Computed values

| Compound | Space group | System | Functional | Mean atomic volume [Å^3/atom] | experimental value |
|---|---|---|---|---|---|
| LiPO$_{3}$ | R3m, no. 160 | - | PBE+D3(BJ) | 15.6 | LiPO3 (P21/c): volume = 11.91 Å³/atom (diffraction) |
| magnesium zinc oxide MgZn$_{5}$O$_{6}$ | P-3m1, no. 164 | ε_[11-20] = -3%, uniaxial | PBE | 10.0 | - |